Computed values

Formula, Symmetry, System, Theory, Result, lab value
molybdenum selenide MoSe₃, "Cmcm, no. 63", -, rVV10, cell volume per atom 25.4 Å^3/atom, -
Ta-Co-Cu compound TaCo₄Cu, "F4̄3m, no. 216", +1.5% equibiaxial strain in (001), EAM (force field), strain energy per atom 3.446 meV atom⁻¹; avg. in-plane stress (+ = tension) 2.914 GPa, -
hexagonal Fe₃Ge, -, -, WC, density of states within about 0.2 eV of the Fermi energy 0.639 states/eV per atom; spin polarization P close to the Fermi level -24.33 %; largest local spin magnetic moment μ_spin 2.204 μ_B, "ordered moment = 2 μB (hexagonal kagome, Mn3Sn type, for Fe)"
SnGe5Pb2, Pmm2, -1.5% uniaxial strain along [001], MACE-MPA-0 (machine-learned potential), cell volume per atom 28.9 Å^3/atom, -
LuHfNO2, Imma, -, HSE06, calculated VBM–CBM gap 1.79 eV, -
magnesium nickel gallium oxide Mg₂NiGaO₆, "R3, no. 146", +0.5% equibiaxial strain in (0001), vdW-DF2, density of states within about 0.2 eV of the Fermi energy 0.550 states/eV per atom; spin polarization P close to the Fermi level -77.56 %; largest local spin magnetic moment μ_spin 0.190 μ_B, -
Pd-Pt-Ni compound Pd₃PtNi₆, "Pm, no. 6", ordered Pm structure with 18% unlike-atom pairs, HISS, density of states within about 0.4 eV of the Fermi energy 0.280 states/eV per atom; spin polarization P close to the Fermi level -26.76 %; largest local spin magnetic moment μ_spin 1.370 μ_B, -
CdB2GeO6, R-3, -, HSE06, calculated VBM–CBM gap 5.41 eV, -
LiNbIrAl, P-42m, -, PET-OMat-S (machine-learned potential), aggregate shear-wave velocity V_S 2.988 km s⁻¹; Debye temperature from elastic constants 402.4 K, -
double perovskite AlO₆Sr₂Ta, "Fm3̄m, no. 225", +1% equibiaxial strain in (110), PBEsol, absorption edge at α = 10 μm⁻¹ 4.333 eV; optical reflectivity at a wavelength of 589 nm 14.89 %; refractive index at a wavelength of 589 nm 2.257; absorption index k at 589 nm 0.000; refractive index at a wavelength of 193 nm 2.004; absorption index k at 193 nm 0.664, -
zinc tantalum oxide ZnTa₂O₆, "P4₂/mnm, no. 136", -, PBEsol, Debye temperature from elastic constants 468.7 K, -
C₄N₄O₄Si, "P2₁/c, no. 14", -, mTASK, calculated VBM–CBM gap 7.57 eV, -
cadmium telluride CdTe, -, -, CHGNet 0.3.0 (machine-learned potential), compression modulus 27 GPa, "bulk modulus = 42.5 GPa (zincblende, ultrasonic)"
oxide argyrodite BrLi₆O₅P, -, +1% equibiaxial strain in (001), SevenNet-0 (machine-learned potential), strain energy per atom 0.711 meV atom⁻¹; avg. in-plane stress (+ = tension) 0.990 GPa, -
FeHfO₉RuSr₃, "P3m1, no. 156", -, mBEEF, density of states within about 0.4 eV of the Fermi energy 0.193 states/eV per atom; spin polarization P close to the Fermi level -96.58 %; largest local spin magnetic moment μ_spin 1.665 μ_B, -
CaO₈Rb₂Se₂, "R3̄m, no. 166", at the lattice parameters of Rb₂PbSe₂O₈, DSH, calculated minimum direct band gap 8.526 eV, -